Calculated properties

Q: What does r2SCAN+DMFT at 600 K with a fixed double counting give for L21 Co$_2$GeZn (double counting: fixed, bands: r2scan, kelvin: 600)?
A: The share of the density of states projected onto magnetic ions at the poorer gap edge in dynamical mean-field theory (0 if there is no gap or a wide band sets it) is 0.00 %.

Q: What does r²SCAN give for orthorhombic AlGe (space group Cmcm)?
A: The formation enthalpy is 0.01 eV/atom.

Q: What does r²SCAN give for V2RuAg (space group P4/nmm) (no spin)?
A: The formation enthalpy is -0.26 eV/atom.

Q: What does r²SCAN give for Zn2InO4 (space group P-1)?
A: The total magnetic moment per atom is 0.00 μB/atom.

Q: What does r²SCAN give for orthorhombic NaO$_4$V$_2$ (space group Cmcm)?
A: The largest atomic magnetic moment is 1.08 μB, the spontaneous magnetization is 0.00 T and the energetic preference for ferromagnetism over the lowest-lying alternative ordering is -39 meV per magnetic atom.

Q: What does r2SCAN+U give for monoclinic BiCaFeO$_4$ (space group Pc)?
A: The total magnetic moment per atom is 0.00 μB/atom.

Task: estimate the r²SCAN result for monoclinic Fe$_2$Pt$_3$Si (space group C2/m) (remark: the magnetic order is undecided).
Answer: largest atomic magnetic moment 3.16 μB, spontaneous magnetization 0.94 T and absolute value of the spin polarization at E$_F$ 32 %

Q: What does r²SCAN give for Sc2WO5 (space group P42/m)?
A: The crystal density is 6.30 g cm⁻³, the formation energy with respect to competing phases is 109 meV atom⁻¹ and the cohesive energy per atom is 6.88 eV/atom.

Task: estimate the r2SCAN+rVV10 result for tetragonal lead chromate (space group I4$_1$/amd).
Answer: volume 15.3 Å^3/atom
As measured, PbCrO4 (P21/c) has a volume of 14.62 Å³/atom (diffraction).

Task: estimate the r2SCANh result for CrTiMoO6 (space group P42nm).
Answer: largest atomic magnetic moment 2.42 μB, spontaneous magnetization 0.50 T and energetic preference for ferromagnetism over the lowest-lying alternative ordering 5 meV per magnetic atom

Task: estimate the r2SCAN+U result for triclinic CoMoNi$_2$O$_6$ (space group P-1).
Answer: crystal density 5.85 g cm⁻³ and formation energy with respect to competing phases 64 meV atom⁻¹

Task: estimate the r²SCAN result for tetragonal GeO$_6$Ru$_2$ (space group P-42$_1$m) (no spin).
Answer: crystal density 6.81 g cm⁻³, cohesive energy per atom 5.11 eV/atom and density of states at the Fermi level 0.29 per eV per atom

Task: estimate the r2SCAN+U result for Al2RuVO6 (space group P1) (remark: the magnetic order is undecided).
Answer: largest atomic magnetic moment 1.35 μB and spontaneous magnetization 0.00 T

Task: estimate the r²SCAN result for In3C2 (space group Pmmm).
Answer: formation enthalpy 0.22 eV/atom

Q: What does r2SCAN+rVV10 give for Cu4AgZn4Ga (space group P4/m)?
A: The calculated band gap E$_g$ is 0.00 eV.

Q: What does r²SCAN give for Rb3Y(AsO4)2 (space group P-3m1)?
A: The total magnetic moment per atom is 0.00 μB/atom.